First-principles data

| Crystal | Symmetry | Case | Functional | Result | measured |
|---|---|---|---|---|---|
| PdTl₂Po₂ | Pbam | - | r2SCAN+rVV10 | width of the hyperbolic range of photon energy 0.00 eV; chroma C* 4; lightness L* 75; redness a* 3; yellowness b* 3; least plasma energy over polarisations 2.05 eV | - |
| Li9Cr2F15 | C2/m | - | r2SCAN+U | computed band gap 4.08 eV | - |
| VO₂F | P1 | - | hybrid DFT (HSE06) | computed least direct gap 3.17 eV | - |
| BaLaAgTe₃ | Cmcm | - | hybrid DFT (HSE06) | computed least direct gap 1.86 eV | - |
| GeSi | P6₃mc | - | hybrid DFT (HSE06) | formation energy 0.02 eV per atom | - |
| SrBi2O4 | C2/m | - | r2SCAN+rVV10 | density 7.61 g/cm³; energy above competing phases -24 meV/atom; cohesive energy 4.54 eV/atom | density = 7.392 g/cm³ (from XRD lattice parameters) |
| ZrCl₃ | P6₃/mcm | - | HSE06+D3 | formation energy -1.98 eV per atom | ZrCl3 (phase not stated): formation enthalpy = -171 kcal/mol (298 K) |
| Fe3C | P6322 | - | r2SCAN, from the Fermi surface | mean plasma frequency 3.70 eV | - |
| inverse perovskite LiBaF₃ | - | - | r2SCAN, Reuss's bound at 300 K | Reuss bulk modulus at 300 K by r2SCAN 70.9 GPa | bulk modulus = 75.9 GPa (powder, equation of state from high-pressure diffraction) |
| Li₂WO₄(II) | - | - | Boltzmann equation in r2SCAN | share of the lattice thermal conductivity that is tunnelling between modes at 300 K by the Boltzmann equation in r2SCAN 21 %; mean width of the phonons, as a share of their frequency, at 300 K by the Boltzmann equation in r2SCAN 3.0 % | - |
| Li₂CN₂ | I4/mmm | - | hybrid DFT (HSE06) | computed least direct gap 4.98 eV | - |
| TaRu₃C(100) | Pm-3m | another cut | DFT-PBEsol | surface energy 2.24 J/m² | - |